HfTiW2O8 (#1) by LDA (remark: doubtful: it includes the strain energy of another functional's geometry) -> formation energy from the elements -2.8 eV/atom
NaH2As3O9 (P-1) by PBEsol -> lattice constant a 7.248 Å, length of lattice vector b 7.563 Å, length of lattice vector c 7.947 Å [observed: a = 7.167, b = 7.575, c = 7.85 Å (diffraction structure determination, on the paper's own axes)]